Calculated properties

Compound & Space group & System & Method & Result & measured \\
\hline
BeCrCl4 & P42/mcm & - & r2SCAN+U & enthalpy of formation -1.45 eV per atom & - \\
Hf5Rh2In4 & Pbam & - & DFT (r2SCAN) & magnetic moment per atom 0.00 μB per atom & - \\
Co2H & Pnnm & - & DFT (r2SCAN) & magnetic moment per atom 1.11 μB per atom & - \\
alpha′-NaV2O5 & - & - & r2SCAN+rVV10 & magnetic moment per atom 0.00 μB per atom & - \\
RbPb2Br5 & I4/mcm & - & DFT-PBE & D_calc 5.30 g cm⁻³; signed distance to the hull of all other phases (positive above) 10 meV per atom; cohesive energy of the solid 2.85 eV per atom & - \\
Mn3NbO6 & P1 & - & DFT (r2SCAN) & enthalpy of formation -2.33 eV per atom & - \\
NbOCl2 & P2_1/c & gap: HSE06, wavelength: 589, thickness: 500 & r2SCAN+rVV10 with independent particles and HSE06's gap, at 589 nm & 589 nm refractive index 2.46; Δn(589 nm) 0.689 & - \\
YAlH3F9 & R3 & - & DFT (r2SCAN) & V/N 11.9 Å3/atom & - \\
HfCo3B2 & R-3m & - & DFT (r2SCAN) & signed distance to the hull of all other phases (positive above) 32 meV per atom; density of states at the Fermi level 0.31 per eV per atom & - \\
KV4C3O2 & R-3m & - & DFT (r2SCAN) & maximum local magnetic moment 0.89 μ_B; saturation magnetisation μ_0M_s 0.00 T; spin polarization ratio at the Fermi energy (absolute value) 0.0 %; energy of the lowest non-ferromagnetic order relative to the ferromagnetic state -67 meV per magnetic atom & - \\
kesterite Cu2NiSnS4 & - & - & DFT (r2SCAN) & D_calc 4.72 g cm⁻³; cohesive energy of the solid 3.86 eV per atom & - \\
K2NiAs2 & Cmcm & - & DFT-PBE & V/N 26.3 Å3/atom & volume 26.32 Å³/atom (diffraction) \\
TlNiCl3 & Pm-3m & - & r2SCAN+U+rVV10 & magnetic moment per atom 0.00 μB per atom & - \\
TlF & P2_13 & - & hybrid DFT (HSE06) & theoretical bandgap 3.76 eV & - \\
ordered Rb3I1.5Cl0.5 & R-3c & - & r2SCAN+rVV10 & D_calc 3.12 g cm⁻³; cohesive energy of the solid 2.44 eV per atom & - \\
RhAsTe & P2_13 & - & DFT (r2SCAN) & V/N 19.9 Å3/atom & - \\